| compound | space group | system | method | remark | result | measured |
|---|---|---|---|---|---|---|
| Sr2MoAlO6 | Fm-3m | Ta substituting for Mo, 1 in 4 | PBEsol | - | density of states within about 0.4 eV of the Fermi level 0.313 states/eV per atom; spin polarisation near the Fermi level 51.60 %; net spin moment of the cell 2.763 μB; largest spin moment on one atom 0.525 μB | - |
| CuAgCo | P2/m | - | r2SCAN+rVV10 | - | density of states within about 0.4 eV of the Fermi level 0.537 states/eV per atom; spin polarisation near the Fermi level -49.11 %; largest spin moment on one atom 2.060 μB | - |
| V4SiSb2 | C2/c | - | optB88-vdW | - | density of states within about 0.4 eV of the Fermi level 0.869 states/eV per atom | - |
| AlAu | I4/mcm | Zn_Al defect, 1-in-16 replacement | WC | - | density of states within about 0.4 eV of the Fermi level 0.269 states/eV per atom | - |
| Nb4AlC3 | P63/mmc | Cd substituting for Nb (3-fold site), 12.5% Cd | PBEsol | - | density of states within about 0.4 eV of the Fermi level 0.329 states/eV per atom | - |
| ZnCu2Pd9 | P4/mmm | - | r2SCAN+SOC | - | density of states within about 0.4 eV of the Fermi level 0.861 states/eV per atom | - |
| Ta2Ba3NaO9 | P-3m1 | - | optB86b-vdW | - | density of states within about 0.4 eV of the Fermi level 0.664 states/eV per atom | - |
| Hf5Ge3 | P63/mcm | Cr substituting for Ge, 1 in 12 | r²SCAN | - | density of states within about 0.4 eV of the Fermi level 0.533 states/eV per atom | - |
| SnCu5 | R32 | - | r²SCAN | - | density of states within about 0.4 eV of the Fermi level 0.279 states/eV per atom | - |
| Rh7Mo | Fm-3m | neutral C_i defect, 32-atom simulation cell | N12 | - | density of states within about 0.4 eV of the Fermi level 1.203 states/eV per atom | - |
| NbO | Pm-3m | Cu_Nb defect, 1-in-12 replacement | N12 | - | density of states within about 0.4 eV of the Fermi level 0.422 states/eV per atom | - |
| Ag3Sr5 | Fmmm | La_Sr defect (4-fold site), 1-in-20 replacement | mBEEF | - | density of states within about 0.4 eV of the Fermi level 0.743 states/eV per atom | - |
| La2Pt6PdB | R-3m | Ba substituting for La, 1 in 8 | PBEsol | - | density of states within about 0.4 eV of the Fermi level 0.519 states/eV per atom | - |
| WNb2Si6 | C222 | Al_Si defect (next to 2 Nb, 9 Si and 3 W), 16.7% Al doping | LDA | - | density of states within about 0.4 eV of the Fermi level 0.328 states/eV per atom | - |
| La8P3Se5 | R-3m | - | LDA | - | density of states within about 0.4 eV of the Fermi level 0.384 states/eV per atom | - |
| IrO2 | P4_2/mnm | Re_Ir defect, 1-in-8 replacement | r²SCAN | - | density of states within about 0.4 eV of the Fermi level 0.423 states/eV per atom; spin polarisation near the Fermi level 1.00 %; largest spin moment on one atom 0.753 μB | - |
| VNb2Ta3C6 | P3m1 | Sc_Ta defect (site 2 of 3), 1-in-12 replacement | r2SCAN+SOC | doubtful: the cells may differ in a second way, such as a distortion that only some of them made, so their differences needn't come from the stated change | density of states within about 0.4 eV of the Fermi level 0.348 states/eV per atom | - |
| AlPtCa | Pbcm | neutral Pt_Ca defect, 24-atom simulation cell | PBEsol | - | density of states within about 0.4 eV of the Fermi level 0.437 states/eV per atom | - |
| ordered Mg0.8Zn0.2Y | P4/mmm | - | vdW-DF3-opt1 | - | density of states within about 0.4 eV of the Fermi level 1.018 states/eV per atom | - |
| RuSrO3 | Imma | - | OFR2 | - | density of states within about 0.4 eV of the Fermi level 0.412 states/eV per atom; spin polarisation near the Fermi level -40.62 %; largest spin moment on one atom 1.359 μB | RuSrO3 (Pnma): ordered moment = 1.4 μB (for Ru, neutron powder diffraction) |
| CaNi2SiAs | I4mm | - | r2SCAN+SOC | - | density of states within about 0.4 eV of the Fermi level 0.594 states/eV per atom | - |
| Ni3Rh3Nb2 | Pmmm | neutral O_i defect, 32-atom simulation cell | r²SCAN | - | density of states within about 0.4 eV of the Fermi level 0.601 states/eV per atom | - |
| WCs2OCl5 | I4mm | - | SCAN+rVV10 | doubtful: the average over energy may be far from the value at the Fermi level itself, and can even change the other way | density of states within about 0.4 eV of the Fermi level 0.292 states/eV per atom | - |
| Ni4Co7Ru | P3m1 | - | OFR2 | - | density of states within about 0.4 eV of the Fermi level 1.021 states/eV per atom; spin polarisation near the Fermi level -50.90 %; largest spin moment on one atom 1.777 μB | - |
| NiSe2 | I4_1/amd | - | HSE03 | - | density of states within about 0.4 eV of the Fermi level 0.298 states/eV per atom | - |
| Pt7PdGe2Si6 | Pm | neutral Pt vacancy (site 4 of 7), 32-atom cell | r²SCAN | - | density of states within about 0.4 eV of the Fermi level 0.253 states/eV per atom | - |
| PtTaSi | Pnma | - | vdW-DF3-opt1 | - | density of states within about 0.4 eV of the Fermi level 0.521 states/eV per atom | - |
| Pt4Pd3Ni | C2/m | neutral Pd vacancy (next to 2 Ni, 2 Pd and 8 Pt), 32-atom cell | BEEF-vdW | - | density of states within about 0.4 eV of the Fermi level 1.471 states/eV per atom; spin polarisation near the Fermi level -20.21 %; net spin moment of the cell 8.525 μB; largest spin moment on one atom 0.879 μB | - |
| Ag4Sr2SbAs3 | C222 | Sn_As defect (8-fold site), 1-in-9 replacement | HSE06 | - | density of states within about 0.4 eV of the Fermi level 0.210 states/eV per atom | - |
| GaZn3Y4 | R-3m | - | r2SCAN-L | - | density of states within about 0.4 eV of the Fermi level 0.754 states/eV per atom | - |
| V6GeAs | Pm-3 | - | PBEsol | - | density of states within about 0.4 eV of the Fermi level 1.103 states/eV per atom; energy of mixing from V3Ge and V3As in the Pm-3n structure -4.212 meV/atom | - |
| Bi2Sn6Pd | P31m | Cd_Bi defect, 1-in-6 replacement | HSE06 | - | density of states within about 0.4 eV of the Fermi level 0.373 states/eV per atom | - |